Sc3HfZn4 (space group P4/mmm)
functional: PBEsol
C33: 125.2 GPa
C44: 77.64 GPa
VRH Poisson's ratio: 0.281
isotropic aggregate V_P: 4.828 km s⁻¹
shear sound speed (polycrystalline): 2.667 km s⁻¹
Debye temperature from elastic constants: 338.9 K

Al9Nb2W (space group #69)
functional: r2SCAN
V/N: 15.4 Å3/atom

L12 Rh3Sc
functional: vdW-DF3-opt2
V/N: 14.8 Å3/atom
experiment: volume 14.81 Å³/atom (diffraction)

AlGaInSb2As (space group #9)
functional: PBEsol
electron effective mass m*: 0.03 m_e

ordered Mg0.5Zn0.5I (space group #194)
functional: r2SCAN
calculated density: 3.301 g/cm^3
mean NN distance: 3.223 Å
a: 4.149 Å
c: 23.18 Å
avg. NN distance at the Zn site (8 neighbors): 4.141 Å

BAl3N2As2 (space group #8)
functional: v2-sregTM
mean density of states in a window of roughly ±0.2 eV centred on E_F: 0.028 states/eV per atom

ordered Ag2Sn0.5Ge0.5 (space group #1)
functional: r2SCAN
mean density of states in a window of roughly ±0.4 eV centred on E_F: 0.314 states/eV per atom
maximum phonon frequency at Γ (simulation cell): 137.2 1/cm
formation energy referenced to the C2/m phases of Ag2Sn and Ag2Ge: -2.026 meV/atom

PbMg3K2P4 (space group #21)
functional: PBEsol
remark: doubtful: the gap is so narrow that the bands may be inverted
electron effective mass m*: 0.23 m_e

ZnHg2CdS4 (space group #8), -0.5% uniaxial strain along [100]
functional: PET-OMat-S (machine-learned potential)
V/N: 24.9 Å3/atom

SrBaCs2Cl6 (space group #83)
functional: PBEsol
mean electronic dielectric constant ε_∞: 2.659
directionally averaged long-wavelength refractive index: 1.631
linear birefringence (e-ray index minus o-ray index): 0.023

NaRbO (space group #166)
functional: HSE06
theoretical minimum vertical band gap: 1.601 eV

hcp Al (space group #194), -1.6% uniaxial strain along [0001]
functional: EAM (force field)
V/N: 16.9 Å3/atom
experiment: unstrained Al (Fm-3m): volume 16.60 Å³/atom (diffraction)

PtIrW2 (space group #123)
functional: r2SCAN
bulk modulus B_0: 342 GPa

CdAg2SiSeTe3 (space group #8)
functional: HISS
remark: without LO-TO splitting
highest Γ-point phonon frequency: 400 1/cm

MgBeGeTe4 (space group #82)
functional: PBEsol
V/N: 29.4 Å3/atom

Mg2RuIn (space group P63/mmc)
functional: r2SCAN
E_f: -0.08 eV/atom

ZnSr2BaSi2O8 (space group #164)
functional: TM
V/N: 13.2 Å3/atom

MgZnSi2P4 (space group I-4)
functional: r2SCAN
harmonic mean of the directional hole effective masses: 0.333 m_e
formation energy referenced to the I-42d phases of MgSiP2 and ZnSiP2: 16.05 meV/atom

AuNiTi2 (space group #99), -2.4% biaxial strain in the (100) plane
functional: LDA
V/N: 14.0 Å3/atom

GeSiS4 (space group I-4)
functional: r2SCAN
V/N: 23.3 Å3/atom

GaInSc2O6 (space group #164)
functional: QSGW
theoretical minimum vertical band gap: 4.950 eV

PdKRbBrCl3 (space group #6)
functional: PBEsol
G_VRH: 7.53 GPa
E_Hill: 18.94 GPa
maximum phonon frequency at Γ (simulation cell): 332.3 1/cm
formation energy referenced to the Pmmm phases of RbKPdBr4 and RbKPdCl4: 0.890 meV/atom
VRH Poisson's ratio: 0.258
isotropic aggregate V_P: 2.693 km s⁻¹

ScPt2Zn (space group I4/mmm), -0.75% uniaxial strain along [100]
functional: r2SCAN+SOC
mean density of states in a window of roughly ±0.2 eV centred on E_F: 0.295 states/eV per atom
Fermi velocity averaged over the Fermi surface: 7.168 10⁵ m/s
strain energy E_s: 0.372 meV/atom
uniaxial stress σ (positive in tension): -0.969 GPa

Ti3Rh2Pd (space group P4/mmm)
functional: PBEsol
V/N: 14.7 Å3/atom